First-principles data

formula; space group; case; method; remark; result; measured
CePd2Al2; P4/nmm; (102) surface; r²SCAN; -; E_surf 1.4 J/m²; -
tetragonal Mo2N; -; -; PBEsol+DMFT at 600 K; -; magnetic-ion character at the poorer band edge in DMFT, set to 0 if gapless or if a wide band determines the gap 0.00 %; -
trigonal Na4Mg(SCN)6; P-31c; -; HSE06; -; calculated band-gap energy 5.4 eV; -
hexagonal HfTi3; P63/mmc; -; r²SCAN; -; "G-modulus 53 GPa; Young modulus 137 GPa"; -
monoclinic Al2SnCl8; C2/c; -; r2SCAN+rVV10; -; B0 12 GPa; -
MnPd3O8; P2/m; (10-1) surface; r²SCAN; -; E_surf 1.2 J/m²; -
cubic Fe15Pt; Pm-3m; -; r²SCAN; -; "mass density 8.94 g/cm³; energy relative to competing phases -3 meV/atom; cohesion energy 4.80 eV atom⁻¹; DOS at the Fermi level 0.65 per eV per atom"; -
monoclinic PS2; P21; -; HSE06; -; calculated band-gap energy 2.4 eV; -
double perovskite Ba2NiMoO6; Fm-3m; -; spin-polarised G₀W₀@HSE06; -; height of the lowest empty d state above the conduction band bottom from one-shot GW on top of HSE06 0.00 eV; -
rhombohedral Ti5NbFe4; R-3m; -; revTPSS; -; atomic volume 13 Å^3/atom; -
TiO2(B); C2/m; -; HSE06; -; atomic volume 12 Å^3/atom; TiO2 (P42/mnm): volume = 10.41 Å³/atom (diffraction)
orthorhombic LiV2N3; Cmcm; -; r²SCAN; the magnetic order is undecided; net magnetization 0.0 μB per atom; -
monoclinic MnP3O9; Cc; -; r2SCAN+U; -; enthalpy of formation -2.3 eV atom⁻¹; -
rhombohedral LiCr(CO3)2; R-3; -; HSE06; -; calculated band-gap energy 4.8 eV; -
hexagonal Fe3GaSi2; P6/mmm; -; r2SCAN+DMFT at 600 K with a fixed double counting, paramagnetic; -; "paramagnetic DMFT band gap 0.0 eV; largest DMFT instantaneous local moment m_inst along the spin quantisation axis 1.87 μ_B; long-time μ_loc (DMFT) 0.95 μ_B"; -
GaAl2(PO4)3; C2; -; G0W0 with the Bethe-Salpeter equation (from r2SCAN); estimated for the indirect exciton, with the direct one at 7.89 eV; calculated G0W0+BSE optical gap 7.77 eV; -
monoclinic SrBiO3(111) surface; -; -; r²SCAN; perhaps lowered by a distortion; E_surf 0.7 J/m²; -
rankinite (Ca3Si2O7); -; -; r²SCAN; -; "G-modulus 48 GPa; Young modulus 123 GPa"; -
monoclinic Sr6Y2Al4O15; P2/c; gap: G0W0; the Bethe-Salpeter equation (on r2SCAN's bands); -; "Eb^BSE (lowest singlet exciton) 0.612 eV; E(first bright exciton) − E(S1) 26 meV; E(first non-dark singlet) − E(S1) 26 meV"; -
Pt2Si; I4/mmm; (213) surface; r²SCAN; -; E_surf 1.5 J/m²; -
MgP2; Pna21; -; r²SCAN; -; "mass density 2.07 g/cm³; energy relative to competing phases 63 meV/atom; cohesion energy 3.31 eV atom⁻¹"; -
tetragonal Sr4SbAsO; I4mm; -; HSE06; -; calculated lowest direct bandgap 1.80 eV; -
tetragonal CaMgSn2O6; P4/mmm; -; r²SCAN; -; atomic volume 13 Å^3/atom; -
beta-Zr2N2S; -; -; r2SCAN+rVV10; -; atomic volume 14 Å^3/atom; volume = 14.47 Å³/atom (diffraction)
orthorhombic La3Th3Si4; Amm2; -; r²SCAN; -; enthalpy of formation -0.6 eV atom⁻¹; -
LaCu; Pnma; -; r²SCAN; -; "G-modulus 14 GPa; Young modulus 40 GPa"; -
orthorhombic Sr2PtB10; Pbam; -; r²SCAN; -; atomic volume 11 Å^3/atom; -
Au3PTe4; Pmn21; -; r2SCAN+rVV10; -; enthalpy of formation 0.1 eV atom⁻¹; -
RbHSeO3; P-1; -; HSE06; -; calculated lowest direct bandgap 5.97 eV; -
tetragonal CuCrTeO6; P42nm; -; r2SCAN+U; -; "largest site-resolved magnetic moment 2.25 μ_B; spontaneous magnetization 0.13 T; magnitude of the spin polarisation of the Fermi-level density of states 100 %; energy by which FM order is favored over the best competing order -72 meV per magnetic atom"; -
triclinic PdSe4S2I2(1-10) surface; P-1; -; r2SCAN+rVV10; -; E_surf 0.2 J/m²; -
monoclinic Mg3Se2S; Cc; -; r²SCAN; -; enthalpy of formation -1.5 eV atom⁻¹; -